Simulation summary

InAlN2 (P3m1), on the lattice of GaAlN2
functional: PBEsol0
calculated lowest direct band-gap energy E_dir: 3.314 eV
measured: Al0.5In0.5N (alloy, wurtzite, P63mc): optical gap = 2.56 eV (film, sputtered on sapphire, degenerate n-type 10^20-10^21 cm-3, Burstein-Moss shifted)

TlScF4 (P4/mmm), +3% uniaxial strain along [001], other dimensions held
functional: DFT-LDA
calculated lowest direct band-gap energy E_dir: 4.223 eV

trigonal ordered AlP₀.₅As₀.₅ (P3m1), +3% biaxial strain in the (0001) plane
functional: WC
calculated lowest direct band-gap energy E_dir: 1.301 eV

hexagonal ordered W₀.₅Mo₀.₅Se₂ (P6̄m2)
functional: WC
calculated lowest direct band-gap energy E_dir: 1.300 eV
measured: W0.5Mo0.5Se2 (alloy, P63/mmc): smallest direct gap = 1.6 eV (80 K, reflectance)

GaSe, nanosheet, -2% biaxial strain in its plane
functional: HSE06@PBE
calculated lowest direct band-gap energy E_dir: 3.607 eV

tetragonal Hf₂O₈SnZr (I4̄2m)
functional: r²SCAN
calculated lowest direct band-gap energy E_dir: 4.549 eV

WMoS2Se2 (Pm), +3% biaxial strain in the (001) plane
functional: rev-vdW-DF2
calculated lowest direct band-gap energy E_dir: 0.919 eV
measured: WMoS2Se2 (alloy, P63/mmc): optical gap = 1.74 eV (nanostructure, UV-Vis absorbance)

cubic BaO₄Te (F4̄3m)
functional: GGA-PBE
calculated lowest direct band-gap energy E_dir: 1.919 eV

monoclinic As₂In₇P₄Sb (Cm)
functional: PBE0
calculated lowest direct band-gap energy E_dir: 1.282 eV

rhombohedral Cl₆Cs₂InLi (R3̄m), -0.8% biaxial strain in the (0001) plane
functional: HSE06@PBE
calculated lowest direct band-gap energy E_dir: 4.742 eV

tetragonal ordered W₀.₅Mo₀.₅O₃ (P4mm), +1.6% uniaxial strain along [100]
functional: GGA-PBEsol
remark: doubtful: the gap is so narrow that the bands may be crossed or inverted
calculated lowest direct band-gap energy E_dir: 0.110 eV

Cs2TeSe2 (Cmc21), -0.8% uniaxial strain along [010]
functional: PW91
calculated lowest direct band-gap energy E_dir: 0.823 eV

monoclinic ordered Mg₀.₃₇₅Cd₀.₅Hg₀.₁₂₅Se (Pm), +1% biaxial strain in the (010) plane
functional: B3LYP
calculated lowest direct band-gap energy E_dir: 2.163 eV

trigonal GaN₃ScY (P3m1)
functional: PW91
calculated lowest direct band-gap energy E_dir: 1.843 eV

CaZn2P2 (P-3m1), -2% uniaxial strain along [0001]
functional: HSE06@PBE
calculated lowest direct band-gap energy E_dir: 1.703 eV

monoclinic ordered Si₀.₂₅Ge₀.₇₅O₂ (C2), -1% uniaxial strain along [010]
functional: HSE
calculated lowest direct band-gap energy E_dir: 5.801 eV

tetragonal N₄Si₂Ti (I4̄2d)
functional: mBJ
calculated lowest direct band-gap energy E_dir: 2.664 eV

Sc2InGaN4 (P2/m)
functional: GW (G0W0 from PBE)
calculated lowest direct band-gap energy E_dir: 3.016 eV

10H-SiC (P3m1), at 15 GPa
functional: PBE0@PBE
calculated lowest direct band-gap energy E_dir: 4.837 eV
measured: SiC (3C, F-43m) at ambient pressure: smallest direct gap = 6.0 eV (298 K)

trigonal Bi₅SbSe₂Te₇ (P3m1), +1% biaxial strain in the (0001) plane
functional: HSE06@PBE
calculated lowest direct band-gap energy E_dir: 0.307 eV

rhombohedral Al₂BaO₆Sn (R32)
functional: HSE
calculated lowest direct band-gap energy E_dir: 1.676 eV

Ba2TiPbO6 (Amm2)
functional: HSEsol
calculated lowest direct band-gap energy E_dir: 2.385 eV

Ruddlesden-Popper Sr2ZrO4 (I4/mmm), at 4 GPa
functional: HSE06@PBE
calculated lowest direct band-gap energy E_dir: 5.305 eV

trigonal As₂Ga₃P (P3m1)
functional: PBE+D3(BJ)
calculated lowest direct band-gap energy E_dir: 0.503 eV

rhombohedral ordered Ge₁.₅Si₁.₅N₄ (R3), -3.6% biaxial strain in the (0001) plane
functional: HSE06@PBE
calculated lowest direct band-gap energy E_dir: 4.835 eV

trigonal As₂O₆Sr (P3̄1m), at 2 GPa
functional: PBE0@PBE
calculated lowest direct band-gap energy E_dir: 6.784 eV

trigonal Hf₂O₆Zr (P3̄m1), at 10 GPa
functional: optB88-vdW
calculated lowest direct band-gap energy E_dir: 3.844 eV

tetragonal KLaO₆Sn₂ (I4̄2m)
functional: HSE06@PBE
calculated lowest direct band-gap energy E_dir: 2.910 eV

trigonal Al₂As₃Ga₄P₃ (P3m1)
functional: r²SCAN
calculated lowest direct band-gap energy E_dir: 1.242 eV

LiBaBi (P-62m), +2% uniaxial strain along [0001]
functional: GGA-PBEsol
calculated lowest direct band-gap energy E_dir: 0.575 eV

monoclinic BiO₃Sc (Cc), -2.4% biaxial strain in the (100) plane
functional: GGA-PBEsol
calculated lowest direct band-gap energy E_dir: 2.584 eV

LiScF4 (R-3m), on the lattice of LiGaF4
functional: GGA-PBE
calculated lowest direct band-gap energy E_dir: 5.795 eV